We ran PET-OMAD-S (machine-learned potential) on TaNbCSi in R3m and found that its volume is 13.8 Å³/atom.
When a 2D form of CsF (caesium fluoride) (constrained to the TlF lattice) is calculated with vdW-DF-cx, the ionization energy is 4.07 eV.
When Nb3MoS8 in Cm (+2.4% biaxial strain in the (100) plane) is calculated with PBE+D3(BJ), the lattice constant a is 11.78 Å, the lattice constant b is 3.343 Å, the lattice constant c is 11.59 Å, the density is 4.654 g/cm³, the mean distance to the nearest neighbour is 2.451 Å and the shortest distance from Nb to its first shell of neighbours is 2.429 Å.
We ran WC on Bi1 Sn1 in #166 and found that its computed band gap is 0.00 eV.
When Fe2 Pd1 Pt1 in #123 is calculated with PBEsol, the net moment is 1.67 μB/atom.
When Ba2 Nb1 O6 Ti1 in #123 is calculated with MACE-MPA-0 (machine-learned potential), the volume is 13.8 Å³/atom.
When MgV2O6 (magnesium metavanadate) in #12 is calculated with PBEsol, the static permittivity is 11.5.
We ran LDA on Cd1 S2 Zn1 in #115 and found that its computed smallest direct gap is 1.536 eV.
When As1 B6 Sb5 in #156 is calculated with SevenNet-0 (machine-learned potential), the elastic constant C44 is 38.82 GPa, the Poisson's ratio (Hill average) is 0.335, the Vickers hardness (empirical estimate) is 6.643 GPa, the longitudinal speed of sound in a polycrystal is 5.497 km/s, the transverse speed of sound in a polycrystal is 2.736 km/s and the elastic Debye temperature is 351.2 K.
We ran PBEsol on C1 N1 Nb1 Zr1 in #123 (+1% (001) biaxial strain, out-of-plane dimension fixed) and found that its density of states within about 0.2 eV of the Fermi level is 0.368 states/eV per atom, its mean Fermi velocity is 7.729 10⁵ m/s, its energy relative to the unstrained cell is 4.880 meV/atom and its mean in-plane stress, positive in tension is 6.793 GPa.
We ran r²SCAN on a 2D form of Mo1 S7 Te1 W3 (both in-plane lattice constants changed by +1.2%) and found that its mean distance to the nearest neighbour is 2.437 Å, its height between the outermost atoms is 3.576 Å, its shortest distance from Mo to its first shell of neighbours is 2.409 Å and its longest distance from Mo to its first shell of neighbours is 2.431 Å.
When fluorite magnesium difluoride in #225 is calculated with vdW-DF-cx, the volume is 10.4 Å³/atom. Experimentally, MgF2 (P42/mnm) has a volume of 10.73 Å³/atom (diffraction).